DFT results

Formula  Space group  Case  Theory  Remark  Result  expt.
V₃Cu₃B  No. 227  -  GGA-PBE  -  largest spin moment on one atom 0.000 μB  -
SbI3Cl8  P-1  +1% uniaxial strain along [100], other dimensions held  PBE+D3(BJ)  doubtful  electron effective mass 1.94 m_e  -
TaReB₄  No. 187  -  r2SCAN+rVV10  doubtful: it includes the strain energy of another functional's geometry  formation energy -0.4 eV/atom  -
BaSrHfTiO6  F-43m  -  GGA-PBE  -  volume 14 Å³/atom  -
BiInO₂Te  No. 107  -  GGA-PBE  doubtful: it includes the strain energy of another functional's geometry  formation energy -0.9 eV/atom  -
Mn₂Re₂O₇  No. 227  -  PET-OMat-S (machine-learned potential)  -  volume 12 Å³/atom  -
La₂MnAlO₆  No. 123  -  r²SCAN  doubtful  density of states within about 0.2 eV of the Fermi level 0.074 states/eV per atom; spin polarisation near the Fermi level 98.21 %  -
Mg₂ZrHfS₆  No. 146  lattice fixed to that of Mg₂ZrTiS₆  r²SCAN  -  computed smallest direct gap 2.332 eV  -
RuFe₂Pt  No. 123  -  MACE-MPA-0 (machine-learned potential)  not the ground state  elastic constant C11 165.7 GPa; elastic constant C12 242.4 GPa; elastic constant C13 170.4 GPa; elastic constant C33 254.0 GPa; elastic constant C44 113.3 GPa  -
SbPbS2  P63/mmc  -  DFT-LDA  -  computed band gap 0.0 eV  -
TaSiCSn  No. 25  under uniaxial strain of -1% in the [001] direction  GGA-PBE  -  volume 17 Å³/atom  -
Ga2AlAs3  P3m1  -  PET-MAD-S 1.6 (machine-learned potential)  -  volume 23 Å³/atom  -
Hf₃Zr₂C₂N₃  No. 8  -  GGA-PBE  -  computed band gap 0.0 eV  -
NbWS₄  No. 8  under uniaxial strain of -1.5% in the [010] direction  optB88-vdW  -  density of states within about 0.2 eV of the Fermi level 0.507 states/eV per atom; energy relative to the unstrained cell 2.657 meV/atom; uniaxial stress, positive in tension -3.008 GPa  -
rhombohedral Bi₂Se₃  -  -  PBE+D3(BJ)  -  volume 28 Å³/atom  volume 28.38 Å³/atom (diffraction)
NaLaTi2O6  I-42m  at 8 GPa  GGA-PBEsol  -  computed band gap 2.2 eV  -
ZrGe₃O₈  No. 6  -  SevenNet-0 (machine-learned potential)  -  volume 15 Å³/atom  -
ordered Cd₀.₅Zn₀.₅Te  No. 156  +1.6% (0001) biaxial strain  r²SCAN  -  computed band gap 1.4 eV  -
ordered SnS₀.₅Se₁.₅  No. 164  -  PBE+D3(BJ)  -  computed band gap 0.5 eV  -
antiperovskite MgCNi₃  -  -2.4% (001) biaxial strain  GGA-PBEsol  -  density 6.779 g/cm³; mean distance to the nearest neighbour 2.009 Å; shortest distance from Ni to its first shell of neighbours 1.842 Å; longest distance from Ni to its first shell of neighbours 1.918 Å; strain normal to the (001) plane 1.630 %  -
FeTe₂  No. 194  -  rev-vdW-DF2  -  volume 24 Å³/atom  FeTe2 (Pnnm): volume 21.44 Å³/atom (diffraction)
Hg₃Ni₂Sb₃  No. 224  -  GGA-PBE  -  volume 22 Å³/atom  -
KLaTi₂O₆  No. 25  -  SevenNet-0 (machine-learned potential)  without LO-TO splitting  highest zone-center phonon 686 cm-1  -
TiN  No. 225  lattice fixed to that of HfN  DFT-LDA  without LO-TO splitting  highest zone-center phonon 335 cm-1  -